[PBEsol0] BiTaO4 (I4_1/amd): computed band gap = 4.60 eV; vs measured: BiTaO4 (P-1): band gap 2.77 eV (powder, UV-visible diffuse reflectance)
[r²SCAN] SiO2 (P6222): computed smallest direct gap = 6.267 eV; vs measured: SiO2 (P42/mnm): optical gap 8.75 eV (single crystal, 290 K, optical absorption threshold)
[BLYP] Ba3MgNb2O9 (P-3m1): lowest optical phonon at the zone centre (negative if imaginary) = 91.48 cm⁻¹
[HSE06] Ba2HfO4 (I4/mmm): computed smallest direct gap = 5.058 eV
[SevenNet-l3i5 (machine-learned potential)] MnS2 (Pnnm), ε_biax = +1.5% in the (001) plane: volume = 14.3 Å³/atom; vs measured: unstrained MnS2 (Pa-3): volume 18.76 Å³/atom (diffraction)
[GFN1-xTB (tight binding)] zinc blende InP (F-43m), ε_biax = -1.5% in the (001) plane: energy relative to the unstrained cell = 2.939 meV/atom, mean in-plane stress, positive in tension = -1.200 GPa
[PBE] LaScTa2O8 (Cm): volume = 13.9 Å³/atom
[PET-OMat-S+D3(BJ) (machine-learned potential)] CaMg2PBi (P3m1): shear modulus (Hill average) = 30.88 GPa, Young's modulus (Hill average) = 76.50 GPa, elastic constant C11 = 90.11 GPa, elastic constant C12 = 35.63 GPa, elastic constant C13 = 27.84 GPa, elastic constant C33 = 78.47 GPa
[r²SCAN] TaSiCSn (Pmm2), ε_[001] = -0.5%, uniaxial: density of states within about 0.2 eV of the Fermi level = 0.582 states/eV per atom
[GFN1-xTB (tight binding)] diamond cubic Si (Fd-3m): Vickers hardness (empirical estimate) = 7.065 GPa, longitudinal speed of sound in a polycrystal = 8.306 km/s, transverse speed of sound in a polycrystal = 4.696 km/s, elastic Debye temperature = 555.1 K; vs measured: Vickers hardness 11.7 GPa (175 g load), longitudinal speed of sound 9.1 km/s, transverse speed of sound 5.35 km/s (298 K, isotropic average from elastic moduli), Debye temperature 645 K (cubic, single crystal)
[PET-MAD-S 1.6 (machine-learned potential)] elpasolite Cs2LiLaCl6 (Fm-3m): bulk modulus = 21 GPa
[PBEsol] AlInGa2O6 (R3): shear modulus (Hill average) = 93.08 GPa, Young's modulus (Hill average) = 242.0 GPa, elastic constant C11 = 369.4 GPa, elastic constant C12 = 163.4 GPa, elastic constant C13 = 114.8 GPa
[PBEsol] Bi2ZrWO8 (C2): lattice constant a = 7.104 Å, lattice constant b = 11.21 Å, lattice constant c = 5.124 Å, density = 8.582 g/cm³, mean distance to the nearest neighbour = 2.004 Å, β of the conventional cell = 128.9 °
[r²SCAN] CsNaI2 (P-3m1), at the lattice parameters of CsInI2: computed smallest direct gap = 4.050 eV
[PET-OMat-S (machine-learned potential)] Mn2Fe5Pt (Amm2): volume = 12.0 Å³/atom
[LDA] K2O6BrCl (R3m), +3.6% uniaxial strain along [1-100]: mean electron effective mass = 0.99 m_e
[PBEsol] WMo3N4 (P-6m2), +3.6% shear strain between [11-20] and [1-100]: mean distance to the nearest neighbour = 2.132 Å, shortest distance from Mo to its first shell of neighbours = 2.125 Å, longest distance from Mo to its first shell of neighbours = 2.232 Å
[PET-OMat-S+D3(BJ) (machine-learned potential)] GaAl2P3 (Cc): formation energy = -0.52 eV/atom
[PET-OMAD-S (machine-learned potential)] Al2PSb (P3m1): formation energy = -0.27 eV/atom
[LDA] Mo6SnS8 (R-3), -0.8% uniaxial strain along [0001] (remark: doubtful): density of states within about 0.4 eV of the Fermi level = 0.476 states/eV per atom
[rVV10] Ti2ZrVSe8 (P-3m1): net magnetic moment = 0.09 μB/atom
[r²SCAN] Zn2SeTe (P3m1): lowest optical phonon at the zone centre (negative if imaginary) = 48.01 cm⁻¹
[PBE] MoWSe4 (P-3m1): hole mass (harmonic mean over directions) = 0.922 m_e
[PET-OMat-S (machine-learned potential)] YSc6N7 (R-3m) (remark: without LO-TO splitting): highest zone-center phonon frequency = 624 cm-1
[HSE06] Si3Ge3N8 (Pm): computed band gap = 4.64 eV
[SCAN] CuAu-I-type Ga2SbAs, ε_biax = +1.6% in the (110) plane: volume = 26.2 Å³/atom
[PBEsol] Pb2ZrTiO6 (Pmm2) (remark: doubtful: it includes the strain energy of another functional's geometry): formation energy = -2.43 eV/atom
[PBEsol] MgCdZn2S4 (Amm2), ε_biax = +2.4% in the (010) plane: computed band gap = 1.63 eV
[optB88-vdW] Pt8GeSi7 (Cm): volume = 15.8 Å³/atom
[rigid-ion Morse (force field)] BaSrTi2O6 (Fm-3m), ε_[111] = +1.5%, uniaxial: energy relative to the unstrained cell = 2.625 meV/atom, uniaxial stress, positive in tension = 4.485 GPa
[r²SCAN] ScTaO4 (P2_1), ε_biax = +4.5% in the (100) plane: hole mass (harmonic mean over directions) = 1.053 m_e
[CHGNet 0.3.0 (machine-learned potential)] FeB-type TiB, ε_biax = +2% in the (100) plane: energy relative to the unstrained cell = 6.040 meV/atom, mean in-plane stress, positive in tension = 4.258 GPa